{"formula": "AlBP2", "sg": "R3m", "case": "at p = 1.5 GPa", "xc": "PBEsol+D3(BJ)", "computed Eg [eV]": 0.2}
{"formula": "FrLuTe2", "sg": "P63/mmc", "xc": "HSE06 hybrid DFT", "computed Eg [eV]": 2.0}
{"formula": "Hg2GeTe4", "sg": "I-4", "case": "[001], [100] shear strain component = +3.38%", "xc": "HSE06 hybrid DFT", "computed Eg [eV]": 0.8, "measured": "unstrained Hg2GeTe4 (I-4): band gap = 0.4 eV (polycrystal, Goldsmid-Sharp estimate from the measured Seebeck maximum)"}
{"formula": "LuCoIrGe2", "sg": "I-4m2", "case": "(001) plane strained biaxially by -1.5%", "xc": "r2SCAN meta-GGA", "computed Eg [eV]": 0.0}